First-principles data

When Mg1 Pb3 S3 Se1 (space group R3m) is calculated with optB86b-vdW, the atomic volume is 24.7 Å3/atom. When Pd5 Ru1 (space group P-62m) (under uniaxial strain of +1.5% in the [11-20] direction) is calculated with MACE-MPA-0 (machine-learned potential), the E_strained − E_unstrained is 1.505 meV atom⁻¹ and the tension-positive uniaxial stress is 2.107 GPa. We ran optB86b-vdW on Pb1 Sr4 Te5 (space group I4/mmm) and found that its calculated bandgap energy is 1.42 eV. When LiCuInAlTe4 (space group I-4) (+2% uniaxial strain along [110]) is calculated with DFT-HSE06, the calculated lowest direct bandgap is 2.066 eV. We ran DFT-PBEsol on Ca1 Ga2 O4 (space group P2_1/m) and found that its ΔEf is -2.28 eV atom⁻¹. When As4 Mg2 Pb1 Sn3 (space group Pm) is calculated with DFT-HSE06, the ΔEf is -0.24 eV atom⁻¹. When Al1 Cs2 F6 Na1 (space group Fm-3m) is calculated with DFT-r2SCAN (remark: doubtful), the direction-averaged hole mass mh (harmonic mean) is 4.714 m_e. When Cl8 Mg1 Zn3 (space group C2) is calculated with DFT-PBEsol, the conduction-band effective mass is 0.47 m_e. We ran DD-RSH-CAM on Cs2 F5 O1 Sb1 (space group I4mm) (using the Cs2BiOF5 cell parameters) and found that its calculated lowest direct bandgap is 8.882 eV. We ran DFT (LDA) on Sr2AuP (space group Fm-3m) and found that its atomic volume is 24.4 Å3/atom. We ran r2SCAN+D3(BJ)-ATM on WTiZr2S8 (space group C2/m) and found that its ΔEf is -1.45 eV atom⁻¹. When Ta3AlC2 MAX phase is calculated with PET-OMAD-S (machine-learned potential), the atomic volume is 13.1 Å3/atom. When it is measured, the volume is 13.18 Å³/atom (293 K, diffraction). When La2 S3 (space group R-3c) is calculated with DFT-r2SCAN, the atomic volume is 29.8 Å3/atom. In experiments on La2 S3 (Pnma), the volume is 25.78 Å³/atom (diffraction). When Al1 As1 Ga3 N3 (space group P3m1) (shear strain of +3.6% between the [1-100] and [11-20] directions) is calculated with DFT-PBEsol, the frequency of the lowest Γ-point optical mode (negative values denote imaginary frequencies) is 48.72 1/cm. We ran DFT-PBEsol on Pt1 Rh1 V1 W1 (space group Pmmm) and found that its electronic density of states near the Fermi level (within about 0.2 eV) is 0.542 states/eV per atom and its mean Fermi velocity ⟨vF⟩ is 5.853 10⁵ m/s. We ran r2SCAN+D3(BJ)-ATM on I2 Se2 Zr1 (space group C2/m) (-1% (001) biaxial strain) and found that its E_strained − E_unstrained is 1.437 meV atom⁻¹ and its average in-plane normal stress (+ tensile, − compressive) is -0.711 GPa. We ran PET-OMAD-S (machine-learned potential) on In1 Pd7 (space group I4/mmm) and found that its ΔEf is -0.23 eV atom⁻¹. We ran DFT-PBEsol on Fe2 Zn3 (space group P-3m1) and found that its C44 is 25.32 GPa and its largest on-site spin moment is 2.034 μ_B. When Al1 Ga1 Sb2 (space group P2_1/m) is calculated with DFT-r2SCAN, the direction-averaged hole mass mh (harmonic mean) is 0.198 m_e, the modulus of rigidity (Hill average) is 30.66 GPa, the modulus of elasticity (Hill average) is 76.87 GPa, the VRH Poisson's ratio is 0.254 and the Vickers hardness (empirical model) is 4.629 GPa. Experimentally, Al0.5Ga0.5Sb (alloy, F-43m) has a Knoop hardness of 335 kgf/mm² (polycrystal). We ran BEEF-vdW on Mo1 Nb2 Zn1 (space group P4/mmm) (-2.25% [110] uniaxial strain, lateral dimensions fixed) (remark: doubtful) and found that its mean Fermi velocity ⟨vF⟩ is 4.095 10⁵ m/s. When Se2 Te1 (space group C2) (under uniaxial strain of -0.8% in the [010] direction) is calculated with optB86b-vdW (remark: doubtful: it relaxed to a cell whose proportions differ from the given one's by over 8%), the frequency of the lowest Γ-point optical mode (negative values denote imaginary frequencies) is 91.76 1/cm. When Mo2 Nb1 P4 Ta1 (space group Amm2) is calculated with optB88-vdW, the electronic density of states near the Fermi level (within about 0.2 eV) is 0.488 states/eV per atom. We ran SevenNet-l3i5+D3(BJ) (machine-learned potential) on Ba1 O6 Sn1 Zr2 (space group Imm2) and found that its atomic volume is 15.0 Å3/atom. We ran SG4 on Al1 Cu1 Zn2 (space group Pmmn) and found that its ΔEf is -0.06 eV atom⁻¹.